DFT results

At the DFT (r2SCAN) level, Sn$_{2}$Ca [P-3m1] (+3% uniaxial strain along [11-20]) shows a V/N of 30.6 Å^3/atom.
According to AM05, Al$_{3}$CuCa$_{3}$Ge$_{2}$ [P-62m] has a V/N of 19.9 Å^3/atom.
At the optPBE-vdW level, Ge$_{3}$Se [Cmcm] shows a V/N of 21.9 Å^3/atom.
According to AM05, α-GeTe [R3m] has a V/N of 26.4 Å^3/atom. Experiment gives GeTe (Fm-3m) a volume of 27.16 Å³/atom (diffraction).
According to rVV10, Sn$_{3}$ZrS$_{7}$Se [P3m1] has a V/N of 23.9 Å^3/atom.
According to EAM (force field), Au$_{5}$AgPt$_{2}$ [I4/mmm] (-1% uniaxial strain along [110]) has a V/N of 16.3 Å^3/atom.
At the PET-OMat-S (machine-learned potential) level, Fe$_{2}$BaPAs [I4mm] (+0.75% uniaxial strain along [100]) shows a V/N of 19.3 Å^3/atom.
According to DFT (LDA), AgAuZrMg [F-43m] has a V/N of 17.8 Å^3/atom.
According to MS0, Sr$_{2}$SiGeO$_{6}$ [Fm-3m] has a V/N of 10.5 Å^3/atom.
According to DFT (LDA), KNbS2 [P-6m2] has a V/N of 18.9 Å^3/atom. Experimentally, KNbS2 (P63/mmc) has a volume of 19.65 Å³/atom (diffraction).
According to DFT (PBEsol), InAl3N2P2 [Cm] has a V/N of 15.7 Å^3/atom.
According to hybrid DFT (HSE06), ScBa$_{2}$O$_{3}$F [P4/nmm] (-2.4% uniaxial strain along [001]) has a V/N of 16.5 Å^3/atom.
According to MACE-MPA-0 (machine-learned potential), Ag$_{2}$Y$_{2}$Se$_{3}$S [Cm] (at 2 GPa) has a V/N of 24.8 Å^3/atom.
At the DFT (r2SCAN) level, NbCaO$_{3}$ [I4/mcm] shows a V/N of 12.4 Å^3/atom.
According to rev-vdW-DF2, Al$_{3}$CuLu$_{2}$ [P3m1] has a V/N of 19.2 Å^3/atom.
At the HSE03 level, V2MoCr [F-43m] shows a V/N of 13.1 Å^3/atom.
According to SevenNet-0 (machine-learned potential), Zn4SSeTe2 [Cm, monoclinic] has a V/N of 25.7 Å^3/atom.
At the DFT (r2SCAN) level, α-cristobalite-like CO$_{2}$ shows a V/N of 7.5 Å^3/atom. In experiments on CO2 (Pa-3), the volume is 14.82 Å³/atom (150 K, diffraction).
At the DFT (PBEsol) level, CaBaB$_{2}$O$_{5}$ [C2] shows a V/N of 13.3 Å^3/atom.
According to rVV10, Sb$_{6}$S$_{3}$Se$_{2}$Te$_{4}$ [Cm] has a V/N of 30.3 Å^3/atom.
At the MACE-MPA-0 (machine-learned potential) level, Zn$_{3}$HgSe$_{2}$Te$_{2}$ [R3m] (+1% uniaxial strain along [1-100]) shows a V/N of 28.5 Å^3/atom.
According to r2SCAN+SOC, PtRuCuAl3 [Pmm2] has a V/N of 16.1 Å^3/atom.
At the HSE12+SOC level, TiSi [P4/mmm] shows a V/N of 14.2 Å^3/atom.
At the r2SCAN+SOC level, In$_{3}$Cu$_{2}$Sc [P6/mmm] shows a V/N of 19.8 Å^3/atom.
At the DFT (r2SCAN) level, SnZnPb$_{2}$Te$_{4}$ [R3m] shows a V/N of 33.1 Å^3/atom.
At the DFT (PBEsol) level, SiTe$_{2}$ [I-42d] shows a V/N of 32.4 Å^3/atom.
At the SOGGA level, Sr2PdPtAs2 [Pc] shows a V/N of 22.5 Å^3/atom.
According to PET-OMAD-S (machine-learned potential), Ru$_{2}$VTi [P4/mmm] has a V/N of 13.6 Å^3/atom.
At the SOGGA level, cubic perovskite TaAgO$_{3}$ shows a V/N of 12.3 Å^3/atom. In experiments on TaAgO3 (R3c), the volume is 12.10 Å³/atom (diffraction).
According to HISS, HfZr2Ga3Al6 [Fmmm] has a V/N of 17.2 Å^3/atom.
According to OFR2, CoMnTiHf [P4mm] has a V/N of 13.9 Å^3/atom.
According to MS1, Al$_{6}$P$_{2}$AsSb$_{3}$ [P3m1] has a V/N of 25.5 Å^3/atom.